1. BFN (Ba2FeNbO6) (space group P4/mmm, #123), (001)-plane biaxial strain: +1.5%: PET-OMat-S (machine-learned potential) (remark: not the ground state) volume 14.2 Å³/atom
2. AlTa (space group P4/mmm, #123), uniaxial strain ε = +2% along [001]: PBE (remark: doubtful) density of states within about 0.2 eV of the Fermi level 0.342 states/eV per atom
3. InLiCs2Cl6 (space group Fm-3m, #225), under an applied pressure of 1.5 GPa: r²SCAN+SOC computed band gap 3.57 eV
4. HfTi3O8 (space group P2), -1% uniaxial strain along [001]: PBEsol lattice constant a 4.660 Å, lattice constant b 5.560 Å, lattice constant c 4.911 Å, density 5.874 g/cm³, mean distance to the nearest neighbour 1.888 Å, shortest distance from O to its first shell of neighbours 1.857 Å
5. AlGa2ScO6 (space group Cm, #8): PBE hole mass (harmonic mean over directions) 2.977 m_e
6. Ru3Sr2BaO9 (space group P4/mmm, #123), uniaxial strain ε = -1% along [100]: PBE net moment 0.37 μB/atom
7. ZrPtS2Se2, sheet: PBE (remark: doubtful) ionization energy 5.35 eV
8. MoSeTe, 2D form, +2% equibiaxial in-plane strain: SevenNet-0 (machine-learned potential) energy relative to the unstrained cell 8.678 meV/atom, mean in-plane stress, positive in tension 1.956 N/m
9. rock-salt titanium mononitride (space group Fm-3m, #225), uniaxial [111] strain of -3.6%, laterally clamped: GFN1-xTB (tight binding) energy relative to the unstrained cell 13.62 meV/atom, uniaxial stress, positive in tension -14.74 GPa
10. Sn2InAu (space group P-3m1, #164): PET-MAD-S 1.6 (machine-learned potential) lowest optical phonon at the zone centre (negative if imaginary) 58.10 cm⁻¹
11. Hf4S5TeSe2 (space group Cm, #8): r2SCAN mean distance from the Hf site to its 6 nearest neighbours 2.625 Å
12. Ga2Pd2Sm (space group I4/mmm, #139), uniaxial [100] strain of -2.4%, laterally clamped: PBE density of states within about 0.2 eV of the Fermi level 1.950 states/eV per atom, spin polarisation near the Fermi level 69.36 %, largest spin moment on one atom 5.443 μB, energy relative to the unstrained cell 3.167 meV/atom, uniaxial stress, positive in tension -2.110 GPa
13. AgScGe (space group P-62m, #189): vdW-DF-C09 energy of formation -0.63 eV/atom
14. Mg3BeO4 (space group I-42m, #121): PBEsol density 2.892 g/cm³, mean distance to the nearest neighbour 1.798 Å, lattice constant a 4.413 Å, lattice constant c 8.605 Å, mean distance from the Mg site to its 4 nearest neighbours 1.971 Å
15. ZnPtZr4 (space group C2/m, #12): PBE+rVV10L (remark: doubtful: it includes the strain energy of another functional's geometry) energy of formation -0.43 eV/atom
16. brunogeierite (GeFe2O4), FM ordering: r²SCAN+rVV10 density of states within about 0.4 eV of the Fermi level 0.386 states/eV per atom, spin polarisation near the Fermi level -98.55 %, largest spin moment on one atom 3.633 μB; vs measured: GeFe2O4 (Fd-3m): ordered moment 3 μB (for Fe, give or take 0.1, in a non-coplanar order with six propagation vectors, by neutron diffraction, on a single crystal)
17. Ni3Te2 (space group P2_1/m, #11), (001)-plane biaxial strain: +0.5%: revPBE volume 18.0 Å³/atom; vs measured: unstrained Ni3Te2 (P21/m): volume 17.41 Å³/atom (diffraction)
18. WSeTe, 2D form, +1% equibiaxial in-plane strain: PBEsol (remark: doubtful) ionization energy 5.36 eV
19. K2AgCoF6 (space group Fm-3m), +1% biaxial strain in the (001) plane: PBEsol (remark: doubtful: the cells may differ in a second way, such as a distortion that only some of them made, so their differences needn't come from the stated change) density of states within about 0.2 eV of the Fermi level 0.946 states/eV per atom, spin polarisation near the Fermi level -70.86 %, largest spin moment on one atom 2.741 μB
20. TiSn3S8 (space group R-3m): PBE hole mass (harmonic mean over directions) 1.000 m_e
21. AlGa3In4N8 (space group Pm, #6), ε_biax = +2% in the (001) plane, all other strains zero: PET-OMAD-S (machine-learned potential) energy relative to the unstrained cell 10.71 meV/atom, mean in-plane stress, positive in tension 6.250 GPa
22. B7N6As (space group I-4m2, #119): GFN1-xTB (tight binding) density of states within about 0.4 eV of the Fermi level 0.116 states/eV per atom
23. ZnCdSe2 (space group P3m1, #156), uniaxial strain ε = +1.5% along [0001]: GLLB-SC mean electron mass 0.11 m_e
24. InGaSb2 (space group P3m1, #156): PBE energy of formation -0.11 eV/atom